DFT results

Calculations on infinite-layer SrFeO2 with DFT (PBE) yield a shear modulus of 67.8 GPa and a Young's modulus of 167 GPa.
With HSE06 hybrid DFT, we obtain for AgAuBr4 in C2/c a calculated least direct gap of 1.58 eV.
With r2SCAN meta-GGA, we obtain for KLiMn2P2 in No. 129 (element: Mn) a field gradient Vzz at Mn of 2.53 10²¹ V/m², an asymmetry η of the gradient at Mn of 0.11, a quadrupole coupling of ⁵⁵Mn of 20.22 MHz and a frequency of ⁵⁵Mn's highest NQR line of 6.05 MHz.
With r2SCAN+rVV10, we obtain for Rb2NaAu3As2 in No. 160 a net magnetic moment of 0.00 μB per atom.
Calculations on strontianite (strontium carbonate) with HSE06 hybrid DFT yield a net magnetic moment of 0.00 μB per atom.
Calculations on CsTbCdTe3 in No. 63 with r2SCAN meta-GGA yield a formation energy of -1.32 eV per atom.
Calculations on defect chalcopyrite cadmium gallium telluride with HSE06 with spin-orbit coupling yield a calculated band gap of 1.71 eV.
Calculations on spinel ZnCr2S4 in Fd-3m (element: Cr) with r2SCAN+U (U by linear response) yield a band gap by r2SCAN+U, with its own U and no V of 1.35 eV.
With r2SCAN+U, we obtain for Cr2VO6 in No. 8 a largest atomic moment of 2.14 μB, a magnetisation of 0.67 T, a size of the spin polarisation at Fermi level of 100 % and a lead of parallel spins over the best other order of 8 meV per magnetic atom.
With r2SCAN+U+rVV10, we obtain for CoVCl6 in No. 148 a formation energy of -1.09 eV per atom.
With r2SCAN meta-GGA, we obtain for α-cesium bifluoride in No. 140 a volume of 18.3 Å³ per atom.
Calculations on CeMo2O7 in I4/mmm with r2SCAN+U yield a density of 5.84 g/cm³, an energy above competing phases of 104 meV/atom and a states at Fermi level of 0.29 per eV per atom.
With r2SCAN meta-GGA, we obtain for monoclinic molybdenum dioxide in No. 14 a density of 6.47 g/cm³, an energy above competing phases of -102 meV/atom, a cohesive energy of 5.88 eV/atom and a states at Fermi level of 0.16 per eV per atom. In experiments on it, the density is 6.46 g/cm³ (tugarinovite) and the cohesive energy is 6.03 eV per atom (atomization enthalpy at 298 K, from measured heats, thermochemical cycle).
Calculations on CrTcCl6 in No. 148 with r2SCAN+rVV10 yield a density of 3.65 g/cm³, an energy above competing phases of 77 meV/atom, a cohesive energy of 3.49 eV/atom and a states at Fermi level of 0.29 per eV per atom.
With HSE06 hybrid DFT, we obtain for BeSiO3 in No. 167 a calculated least direct gap of 8.12 eV.
Calculations on CsKSnI6 in P3 with r2SCAN+rVV10 yield a formation energy of -0.98 eV per atom.
With r2SCAN meta-GGA, we obtain for VSb2 in I4/mcm a net magnetic moment of 0.00 μB per atom.
Calculations on chromium(II) oxide (CrO) in No. 66 with r2SCAN+U+rVV10 yield a density of 4.85 g/cm³.
Calculations on ZnMn2O4 in I41/a with r2SCAN+U yield a density of 5.30 g/cm³ and an energy above competing phases of 19 meV/atom. Experimentally, ZnMn2O4 (hetaerolite, I41/amd) has a density of 5.2 g/cm³.
Calculations on molybdenum tribromide (MoBr3) in No. 193 with r2SCAN+U yield a volume of 32.7 Å³ per atom. Experimentally, MoBr3 (Pmmn) has a volume of 28.70 Å³/atom (298 K, diffraction).
Calculations on MgMoF6 in R-3 with r2SCAN+U (remark: the magnetic order is undecided) yield a largest atomic moment of 1.13 μB, a magnetisation of 0.22 T and a lead of parallel spins over the best other order of 0.0 meV per magnetic atom.
With r2SCAN meta-GGA, we obtain for RbScCr2O8 in No. 12 a volume of 17.1 Å³ per atom.
Calculations on W2IrB6 in No. 63 with DFT (PBE) yield a volume of 9.4 Å³ per atom.
With r2SCAN+rVV10, we obtain for Rb2MnI4 in No. 11 a net magnetic moment of 0.00 μB per atom.
With r2SCAN+U, we obtain for lead manganese tungstate (Pb2MnWO6) in No. 160 a net magnetic moment of 0.00 μB per atom.
With r2SCAN+U, we obtain for SrNi2O5 in No. 2 a formation energy of -1.41 eV per atom.
Calculations on CsVWCl7 in No. 131 with r2SCAN+rVV10 yield a net magnetic moment of 0.06 μB per atom.
With r2SCAN+U+V, we obtain for Mn2OCl2 in No. 70 (element: Mn) a mean U by linear response in r2SCAN of 5.03 eV and a mean V to the ligands by linear response in r2SCAN of 0.27 eV.
With r2SCAN+U+rVV10, we obtain for Co2(PO4)Cl in No. 141 a largest altermagnetic splitting of 0.31 eV, a mean altermagnetic splitting of 0.045 eV and a lead of the best altermagnetic order over the best other of 5.1 meV per magnetic atom.
With r2SCAN+U, we obtain for LiCuCrF6 in C2 a calculated least direct gap of 1.01 eV.
Calculations on sodium lanthanum sulfide (NaLaS2) in No. 166 with HSEsol yield a formation energy of -2.05 eV per atom.
Calculations on Zr5Ir3 in No. 193 with r2SCAN meta-GGA yield a volume of 19.3 Å³ per atom. Measurements on Zr5Ir3 (P6122) find a volume of 20.09 Å³/atom (diffraction).